rhombohedral Ge2C3 [R3m, no. 160], ultrathin sheet, 1 monolayer
functional: rev-vdW-DF2
average nearest-neighbor distance: 1.806 Å
vertical distance between the top and bottom atoms: 12.12 Å
lattice parameter a: 2.910 Å

rock-salt ZrN, neutral N vacancy, periodic cell with 54 atoms
functional: GGA-PBEsol
N(E) within ~0.4 eV of EF: 0.340 states/eV per atom

Ti4CdAlC2 [P-6m2]
functional: GGA-PBEsol
single-crystal elastic constant C33: 252.0 GPa
single-crystal elastic constant C44: 57.68 GPa

CuPt-ordered Ga2PAs [R3m, no. 160], (11-20) surface plane, film thickness 3.9 Å
functional: GGA-PBEsol
IP: 5.39 eV

Mo2CuNiAl8 [P4/mmm]
functional: r²SCAN
N(E) within ~0.4 eV of EF: 0.176 states/eV per atom

cubic Ag2O
functional: LDA
volume per atom: 17.0 A^3/atom
observed: volume 17.98 Å³/atom (diffraction)

rutile TiO2 [P42/mnm], (001) surface, 5.9 Å film
functional: GLLB-SC
calculated smallest direct gap: 4.816 eV
observed: bulk TiO2 (rutile, P42/mnm): smallest direct gap 3.2 eV

β-Si3N4 [P63/m, no. 176], (0001) surface plane, film thickness 4.4 Å
functional: GGA-PBE
IP: 5.94 eV